Within HSE06, Hf2RuTiO8 (C222, orthorhombic) is found to have a maximum local spin moment of 1.212 μ_B. HfV3Mn12 (Pmm2) was studied in PBE, where its maximum local spin moment equals 2.230 μ_B. BiVS4 (P2/m, monoclinic) was studied in PBE+D3(BJ) (remark: doubtful), where its maximum local spin moment equals 0.180 μ_B. Within rSCAN, CuAlCr4S8 (F-43m, cubic) is found to have a maximum local spin moment of 2.788 μ_B. Experimentally, it has an ordered moment of 2.2 μB (for Cr, 2 K, powder neutron diffraction).